1. EuGe2-type strontium digermanide(11-20) surface, 6.3 Å film: GGA-PBE theoretical band gap 0.00 eV
2. monoclinic BaSeS₃(100) surface (P2₁/m, No. 11), 16.3 Å film: LAK theoretical band gap 1.65 eV
3. CrB-type strontium monosilicide(100) surface, 4.8 Å film: PBE+D3(BJ) theoretical band gap 0.00 eV
4. orthorhombic BiSbS₃ (Pnma, No. 62), 2D sheet, 2 layers: PBE+D3(BJ) theoretical band gap 1.36 eV
5. orthorhombic ordered Mg₀.₅Zn₀.₅Te(110) surface (Pmc2₁, No. 26), 7.8 Å film: DFT-LDA theoretical band gap 2.02 eV
6. diamond-cubic germanium: HSE theoretical band gap 0.30 eV
7. monoclinic Ga₆SeS₅ (Cm, No. 8), 2D sheet, 2 layers: PBE0@PBE theoretical band gap 3.39 eV
8. orthorhombic ordered W₀.₅Mo₀.₅Te₂ (Pmmn, No. 59): GLLB-SC theoretical band gap 1.18 eV
9. tetragonal ordered Zr₀.₅Hf₀.₅O₂(100) surface (I-4m2, No. 119), 6.0 Å film: HSE06@PBE theoretical band gap 5.57 eV
10. β-lithium aluminide(110) surface (Fd-3m, No. 227), 8.9 Å film: r²SCAN theoretical band gap 0.00 eV [experiment: bulk LiAl (NaTl type, Fd-3m): band gap 0 eV (metallic, no gap)]
11. tetragonal Ga₂InAsSb₂(100) surface (I-4m2, No. 119), 8.3 Å film: PBE+D3 theoretical band gap 0.00 eV
12. trigonal Ge₂SiC(11-20) surface (P3m1, No. 156), 5.4 Å film: RPBE theoretical band gap 0.00 eV
13. GeP (C2/m), sheet, 2 layers: GGA-PBEsol theoretical band gap 0.65 eV [experiment: bulk GeP (C2/m): band gap 0.9 eV]
14. ScNb (P-6m2), (11-20) surface, 9.2 Å film: GGA-PBEsol theoretical band gap 0.00 eV
15. rhombohedral bismuth antimonide(11-20) surface (R3m, No. 160), 4.5 Å film: PBE0@PBE (remark: doubtful: the step to a band edge, which was taken from another method's bands, may not hold here) theoretical band gap 0.75 eV
16. orthorhombic ordered Cd₀.₂₅Hg₀.₇₅I₂ (Pmm2, No. 25): HSE06@PBE theoretical band gap 2.11 eV
17. rhombohedral MgAl(10-10) surface (R-3m, No. 166), 7.0 Å film: GGA-PBEsol theoretical band gap 0.00 eV [experiment: bulk MgAl (phase not stated): band gap 0 eV (metallic, no gap)]
18. monoclinic Cd₂BiSbGa₂S₈ (C2, No. 5): r2SCANh theoretical band gap 1.54 eV
19. CdZnSeTe (R3m), (11-20) surface, 4.4 Å film: GGA-PBE theoretical band gap 2.06 eV
20. Ca2PbF6 (P-3m1), (10-10) surface, 7.0 Å film: PBE0@PBE theoretical band gap 6.82 eV
21. rhombohedral K₃NbSe₄ (R3c, No. 161): PBE0@PBE theoretical band gap 3.52 eV
22. tetragonal BaSrHf₂O₆ (I-42m, No. 121): GGA-PBEsol theoretical band gap 3.86 eV
23. rhombohedral GeBi₂Te₄ (R-3m, No. 166): HSEsol theoretical band gap 0.85 eV [experiment: band gap 0.18 eV]
24. tetragonal tin monophosphide(100) surface (I4mm, No. 107), 11.5 Å film: GGA-PBE theoretical band gap 0.00 eV